First-principles data

[PBE+U] CrMnFe2O6 in P2_1/m: volume = 10 Å³/atom
[DFT-PBE] tungsten(IV) telluride, two-dimensional (2D) nanosheet: calculated smallest direct gap = 1.063 eV
[DFT-r2SCAN] iron diantimonide in I4/mcm (remark: not the ground state; doubtful: it includes the strain energy of another functional's geometry): formation energy = 0.3 eV/atom [expt.: FeSb2 (Pnnm): formation enthalpy = -15.1 kJ/mol (298 K)]
[DFT-PBE] SnSi5 in P3m1: lowest optical phonon at the zone centre (negative if imaginary) = 66.99 cm⁻¹
[MACE-MPA-0 (machine-learned potential)] NaBaTiBiO6 in F-43m: longitudinal speed of sound in a polycrystal = 6.062 km/s, transverse speed of sound in a polycrystal = 3.476 km/s, elastic Debye temperature = 478.4 K
[HSE06@PBE] wurtzite-derived zinc silicon nitride, external pressure of 20 GPa: calculated band gap = 5.6 eV
[DFT-PBEsol] Sn2GeSiO8 in Cmmm, uniaxially strained by -2.4% along [001]: longest distance from Ge to its first shell of neighbours = 1.935 Å, mean transverse strain = 0.804 %
[MACE-MPA-0 (machine-learned potential)] Na2YAgBr6 in Fm-3m: volume = 36 Å³/atom
[DFT-PBE] rock-salt SnTe in Fm-3m: volume = 33 Å³/atom [expt.: volume = 31.11 Å³/atom (diffraction)]
[PET-MAD-S 1.6 (machine-learned potential)] cadmium dibromide, two-dimensional (2D) nanosheet: formation energy = -1.2 eV/atom
[HSE06@PBE] Mo4S3Se3Te2 in Pm, biaxially strained by -3% in the (001) plane: calculated band gap = 1.1 eV
[modified Tersoff (force field)] hexagonal diamond elemental silicon, uniaxially strained by -1% along [1-100]: volume = 20 Å³/atom [expt.: unstrained Si (Fd-3m): volume = 20.02 Å³/atom (298 K, diffraction)]
[DFT-PBEsol] FeSi-type RuGe: formation energy = -0.3 eV/atom
[HSE06@PBE] Al2SeS in P-6m2, in the Ga2SeS lattice: calculated band gap = 1.7 eV
[PET-OMat-S (machine-learned potential)] Hf2Ti2CN3 in R3m: volume = 11 Å³/atom
[vdW-DF] TaNb5Mo6Al4 in C2 (remark: doubtful: it includes the strain energy of another functional's geometry): formation energy = -0.2 eV/atom
[DFT-PBEsol] HfZr3O8 in Pmm2, under +2.25% shear between [100] and [010] (remark: doubtful): hole mass (harmonic mean over directions) = 1.453 m_e
[DFT-PBE] SnZrTe4, sheet, +2% biaxial strain in its plane: density of states within about 0.2 eV of the Fermi level = 0.374 states/eV per atom, energy relative to the unstrained cell = 5.540 meV/atom, mean in-plane stress, positive in tension = 0.959 N/m
[PET-OMat-S (machine-learned potential)] MnFe2PtPd8 in Pmm2: bulk modulus = 152 GPa
[DFT-PBEsol] YCd3Si2 in P6/mmm: volume = 21 Å³/atom
[DFT-PBEsol] CuO in P42/mmc, -2% uniaxial strain along [100]: calculated band gap = 0.0 eV
[AM05] TiNbN2 in I4_1/amd (remark: doubtful: it includes the strain energy of another functional's geometry): energy relative to the P2/m structure = 9.01 meV/atom
[DFT-PBE] WMoCo6 in P-6m2, +2% uniaxial strain along [0001]: lattice constant a = 5.080 Å, lattice constant c = 4.169 Å, density = 11.29 g/cm³, mean distance to the nearest neighbour = 2.489 Å, shortest distance from Mo to its first shell of neighbours = 2.541 Å, longest distance from Mo to its first shell of neighbours = 2.569 Å
[DFT-HSE06] Pb2NiWO6 in Fm-3m, +1% uniaxial strain along [001]: largest spin moment on one atom = 1.746 μB